Calculated properties

compound  symmetry  system  method  remark  result  lab value
In₃Te  R-3m  -  DFT (r2SCAN)  -  resistivity times mean free path, ρλ (along c) 13.36 10⁻¹⁶ Ω m²  -
Al₂In₂As₃P  Amm2  -  PET-OMAD-S (machine-learned potential)  -  mean lattice thermal conductivity at 300 K 14.55 W/(m K); mean lattice thermal conductivity at 300 K with a single isotope of each element 14.57 W/(m K)  -
theta-CuAl₂  -  -  r2SCAN+rVV10  -  volume 14.3 Å³/atom  volume 14.96 Å³/atom (diffraction)
TaLaO₄  I4₁/a  +1.2% biaxial strain parallel to (001)  DFT (r2SCAN)  without LO-TO splitting  top optical phonon 820 cm-1  unstrained TaLaO4 (P21/c): highest zone-centre phonon 832 cm⁻¹ (polycrystal, 97.5% dense, infrared reflectivity fit)
TiAsTe  C2/m  -  BEEF-vdW  -  density of states within about 0.4 eV of the Fermi level 0.303 states/eV per atom  -
AlBiS₃  P2₁/m  -  DFT (r2SCAN)  doubtful  mean electron mass 0.36 m_e  -
Mn₂SrNAs  Cmcm  -  DFT (PBEsol)  -  volume 14.9 Å³/atom  -
AlCuAuHf  F-43m  -  hybrid DFT (HSE06)  -  bulk modulus 146 GPa  -
Zn₂Rh₄HfMg  P4/mmm  -  DFT (LDA)  -  energy of formation -0.66 eV/atom  -
CdPb₄S₃Se₂  I4mm  +1.5% biaxial strain parallel to (110)  MACE-MPA-0 (machine-learned potential)  -  volume 27.9 Å³/atom  -
ZnHgS₂  Pmn2₁  -  PET-OMAD-S (machine-learned potential)  -  lowest optical phonon at the zone centre (negative if imaginary) 26.16 cm⁻¹; mean lattice thermal conductivity at 300 K 1.934 W/(m K); mean lattice thermal conductivity at 300 K with a single isotope of each element 1.963 W/(m K)  -
LaSH  P-6m2  -  hybrid DFT (HSE06)  -  theoretical smallest direct gap 3.447 eV  -